| compound | symmetry | case | method | remark | result | measured |
|---|---|---|---|---|---|---|
| TlCdAsBr6 | P312 | - | r2SCAN | - | effective mass of electrons 1.28 m0 | - |
| Cu2AlBSe4 | I-4 | (100) facet, d_slab = 5.4 Å | HSE06 | doubtful: the cells may differ in a second way, such as a distortion that only some of them made, so their differences needn't come from the stated change | calculated band-gap energy 1.91 eV | - |
| α-UO3 | P-3m1 | - | r²SCAN+D3(BJ) | - | calculated direct band gap 2.357 eV | UO3 (P21): band gap 2.17 eV (experimental value quoted from Idriss) |
| Sr6SeTe5 | C2/m | neutral Sr vacancy (site 1 of 2), 36-atom cell | PBEsol | doubtful: the moment doesn't fit the electron count, so bands are partly filled on this k-mesh | total spin moment per cell 1.25 μB; maximum local spin moment 0.158 μB | - |
| chalcopyrite AgInTe2 | - | Cu substitutional on In, 1-in-8 replacement | r2SCAN | - | calculated largest energy gap near the Fermi level 0.564 eV; calculated HOMO-LUMO gap 0.000 eV | undoped AgInTe2 (chalcopyrite, I-42d): band gap 0.96 eV |
| Mg4La4Bi3SbO2 | Amm2 | - | TM | - | mean density of states in a window of roughly ±0.4 eV centred on EF 0.455 states/eV per atom | - |
| Co2HfSi2 | I4/mmm | Ca substitutional on Hf, 1-in-5 replacement | HSE06 | - | substitution energy 1.21 eV | - |
| MoCoNi2Si5 | Imm2 | (010) surface, 5.7 Å film | HSE06 | - | mean density of states in a window of roughly ±0.2 eV centred on EF 0.217 states/eV per atom | - |